Simulation summary

Be7Hf [P-6m2, no. 187]
functional: PBEsol
energy of formation: 0.3 eV per atom

Mg4Se3S [Pm-3m, no. 221]
functional: PBE
energy of formation: -1.3 eV per atom

BeSnS2 [P3m1]
functional: PET-MAD-S 1.6 (machine-learned potential)
energy of formation: -0.7 eV per atom

SnKAs [P63mc, no. 186]
functional: PBEsol
energy of formation: -0.4 eV per atom

BPSe4 [I-4, no. 82]
functional: BLYP
energy of formation: -0.1 eV per atom

Al2GaAsSb2 [I-4m2, no. 119]
functional: PW91
energy of formation: -0.3 eV per atom

ZrTiNb2N4 [I-4m2]
functional: SCAN
remark: doubtful: it includes the strain energy of another functional's geometry
energy of formation: -1.5 eV per atom

Ti2HfC2N [P-3m1, no. 164]
functional: PBEsol
energy of formation: -1.3 eV per atom

Ag3Ti [P4/mmm, no. 123]
functional: r2SCAN
energy of formation: 0.1 eV per atom

ZnHgSe2 [P3m1, no. 156]
functional: SCAN
remark: doubtful: it includes the strain energy of another functional's geometry
energy of formation: -0.5 eV per atom

Co6TaTi [P-6m2, no. 187]
functional: r2SCAN
energy of formation: -0.1 eV per atom

AlB2-type ScB2
functional: PBEsol
energy of formation: -0.9 eV per atom
lab value: formation enthalpy = -63.3 kcal/mol (298 K)

ZrHf2C3 [P-3m1, no. 164]
functional: PET-OMAD-S (machine-learned potential)
energy of formation: -1.0 eV per atom

Ru2AlTi [P4/mmm, no. 123]
functional: TPSS
remark: doubtful: it includes the strain energy of another functional's geometry
energy of formation: -0.8 eV per atom

W2CSi [Pmm2]
functional: PBEsol
energy of formation: 0.1 eV per atom

IrRu2Nb [P4/mmm, no. 123]
functional: r2SCAN
energy of formation: -0.4 eV per atom

Pt2Si [I4/mmm, no. 139]
functional: r2SCAN
energy of formation: -0.8 eV per atom
lab value: formation enthalpy = -190 kJ/mol (298.15 K, calorimetry)

Sc2Ni3S2 [R-3m, no. 166]
functional: PBEsol
energy of formation: -0.9 eV per atom

PdSr2S3 [Immm, no. 71]
functional: SevenNet-l3i5 (machine-learned potential)
energy of formation: -1.5 eV per atom

ZrY3B8 [P6/mmm, no. 191]
functional: PBEsol
energy of formation: -0.7 eV per atom

Ru2TaTi [P-6m2, no. 187]
functional: PBE
remark: doubtful: it includes the strain energy of another functional's geometry
energy of formation: -0.1 eV per atom

TiAlCN [P3m1, no. 156]
functional: optB86b-vdW
energy of formation: -0.9 eV per atom

A15 Zr3Au [Pm-3n]
functional: MS2
remark: doubtful: it includes the strain energy of another functional's geometry
energy of formation: -0.4 eV per atom

CdLaGe [P63mc, no. 186]
functional: PBEsol
energy of formation: -0.6 eV per atom